Computed values

C₂FeNiTb₂ (space group No. 136); DFT-r2SCAN (remark: 4f moments left out); largest atomic moment: 1.77 μB; magnetisation: 0.00 T; size of the spin polarisation at Fermi level: 0.00 %; lead of parallel spins over the best other order: -43.1 meV per magnetic atom
Br₂CuS₂Se₄ (space group No. 2); r2SCAN+rVV10; largest atomic moment: 0.40 μB; magnetisation: 0.00 T; lead of parallel spins over the best other order: -6 meV per magnetic atom
Ba2MnAlN3 (space group P21); DFT-r2SCAN; largest atomic moment: 3.54 μB; magnetisation: 0.00 T; lead of parallel spins over the best other order: -85 meV per magnetic atom
Cu₂NiO₄ (space group No. 15); r2SCAN+U; largest atomic moment: 1.68 μB; magnetisation: 0.00 T; lead of parallel spins over the best other order: -12 meV per magnetic atom
FeGeS₂ (space group No. 31); r2SCAN+rVV10; largest atomic moment: 2.95 μB; magnetisation: 0.00 T; lead of parallel spins over the best other order: -332 meV per magnetic atom
Sc2In3Ti6S16 (space group R3m); DFT-r2SCAN; largest atomic moment: 0.88 μB; magnetisation: 0.00 T; lead of parallel spins over the best other order: -15 meV per magnetic atom
IrO(AsO4) (space group Pnna); r2SCAN+rVV10; largest atomic moment: 0.63 μB; magnetisation: 0.03 T; lead of parallel spins over the best other order: -6 meV per magnetic atom
CrNbO₆W (space group No. 102); r2SCAN+U; largest atomic moment: 2.34 μB; magnetisation: 0.00 T; lead of parallel spins over the best other order: -2.1 meV per magnetic atom
C₂Mn₆Ta₅Ti (space group No. 109); DFT-r2SCAN; largest atomic moment: 3.12 μB; magnetisation: 0.32 T; size of the spin polarisation at Fermi level: 14 %; lead of parallel spins over the best other order: -75 meV per magnetic atom
F₃GaMn (space group No. 160); DFT-HSE06; largest atomic moment: 4.25 μB; magnetisation: 0.00 T; lead of parallel spins over the best other order: -22 meV per magnetic atom
C₃Co₂La₃ (space group No. 8); DFT-r2SCAN; largest atomic moment: 1.22 μB; magnetisation: 0.00 T; size of the spin polarisation at Fermi level: 0.00 %; lead of parallel spins over the best other order: -77 meV per magnetic atom
CaCr₂Te₄ (space group No. 227); r2SCAN+rVV10; largest atomic moment: 3.26 μB; magnetisation: 0.33 T; lead of parallel spins over the best other order: 26 meV per magnetic atom
BaCr₅Fe₃ (space group No. 12); DFT-r2SCAN; largest atomic moment: 2.98 μB; magnetisation: 0.00 T; size of the spin polarisation at Fermi level: 0.00 %
Co₅P₂Si (space group No. 164); r2SCAN+rVV10; largest atomic moment: 0.74 μB; magnetisation: 0.00 T; size of the spin polarisation at Fermi level: 0.00 %; lead of parallel spins over the best other order: -17 meV per magnetic atom
CuO₂₀V₈ (space group No. 25); DFT-r2SCAN (remark: the magnetic order is undecided); largest atomic moment: 0.18 μB; magnetisation: 0.03 T; size of the spin polarisation at Fermi level: 98 %; lead of parallel spins over the best other order: 0.0 meV per magnetic atom
Y2IrO5 (space group P-1); DFT-r2SCAN (remark: the magnetic order is undecided); largest atomic moment: 0.50 μB; magnetisation: 0.00 T; lead of parallel spins over the best other order: 0.0 meV per magnetic atom
Fe₄Ge₂Tb (space group No. 136); DFT-r2SCAN (remark: 4f moments left out); largest atomic moment: 2.69 μB; magnetisation: 1.08 T; size of the spin polarisation at Fermi level: 31 %; lead of parallel spins over the best other order: 40 meV per magnetic atom
CO₂Ti₄ (space group No. 164); r2SCAN+rVV10; largest atomic moment: 0.64 μB; magnetisation: 0.00 T; size of the spin polarisation at Fermi level: 0.00 %; lead of parallel spins over the best other order: -30 meV per magnetic atom
V3W5Cu2 (space group P21/m); DFT-r2SCAN (remark: the magnetic order is undecided); largest atomic moment: 1.30 μB; magnetisation: 0.03 T; size of the spin polarisation at Fermi level: 1 %
FeAl (space group P4/mmm); DFT-r2SCAN; largest atomic moment: 2.46 μB; magnetisation: 0.00 T; size of the spin polarisation at Fermi level: 0.00 %; lead of parallel spins over the best other order: -111.3 meV per magnetic atom; vs expt.: FeAl (Pm-3m): ordered moment 0 μB (for Fe)
TlRuO4 (space group I41/a); DFT-r2SCAN; largest atomic moment: 0.37 μB; magnetisation: 0.00 T; size of the spin polarisation at Fermi level: 0.00 %
Cu₂F₆Fe (space group No. 2); r2SCAN+U; largest atomic moment: 4.05 μB; magnetisation: 0.36 T; lead of parallel spins over the best other order: -61.5 meV per magnetic atom
FeAlSi (space group Fdd2); DFT-r2SCAN; largest atomic moment: 1.23 μB; magnetisation: 0.32 T; size of the spin polarisation at Fermi level: 100 %; lead of parallel spins over the best other order: 45 meV per magnetic atom
CuMgO₆V₂ (space group No. 2); r2SCAN+U (remark: the magnetic order is undecided); largest atomic moment: 0.80 μB; lead of parallel spins over the best other order: 1 meV per magnetic atom
CaLa3Fe2Ti2P2N6 (space group P4mm); DFT-r2SCAN; largest atomic moment: 2.54 μB; magnetisation: 0.03 T; size of the spin polarisation at Fermi level: 23 %; lead of parallel spins over the best other order: -243 meV per magnetic atom
FeInAsO (space group P4/nmm); DFT-r2SCAN; largest atomic moment: 2.87 μB; magnetisation: 0.00 T; size of the spin polarisation at Fermi level: 0.00 %; lead of parallel spins over the best other order: -210.6 meV per magnetic atom
FeO₅ScZn₂ (space group No. 26); r2SCAN+U; largest atomic moment: 3.80 μB; magnetisation: 0.00 T; lead of parallel spins over the best other order: -135 meV per magnetic atom
GeTi₇ (space group No. 40); DFT-r2SCAN; largest atomic moment: 0.51 μB; magnetisation: 0.03 T; size of the spin polarisation at Fermi level: 8 %
AgLa₂Nb (space group No. 13); DFT-r2SCAN (remark: the magnetic order is undecided); largest atomic moment: 0.30 μB; magnetisation: 0.12 T; size of the spin polarisation at Fermi level: 4 %; lead of parallel spins over the best other order: 0.0 meV per magnetic atom
La₂Te₄V (space group No. 55); r2SCAN+rVV10; largest atomic moment: 2.58 μB; magnetisation: 0.00 T; lead of parallel spins over the best other order: -6 meV per magnetic atom
O₆TiVZr (space group No. 29); r2SCAN+U (remark: the magnetic order is undecided); largest atomic moment: 0.77 μB; magnetisation: 0.12 T; lead of parallel spins over the best other order: 0.0 meV per magnetic atom
Ru₃SbV₂ (space group No. 164); DFT-PBEsol (remark: the magnetic order is undecided); largest atomic moment: 0.38 μB; magnetisation: 0.14 T; size of the spin polarisation at Fermi level: 35 %; lead of parallel spins over the best other order: 2 meV per magnetic atom